Computed values

Experiment gives undoped TeO3 (VF3-type rhombohedral (phase I, beta-TeO3), R-3c) a band gap of 3.25 eV (powder). At the DFT-HSE06 level, Te-site Re in β-tellurium(VI) oxide (1 of 8 replaced) shows a calculated maximum bandgap in the neighbourhood of the Fermi energy of 2.947 eV and a calculated HOMO-LUMO energy gap ΔE_HL of 0.000 eV.

According to DFT-r2SCAN, Nb3VMo2Si4 (Amm2) has a mean atomic volume of 14.9 Å^3/atom.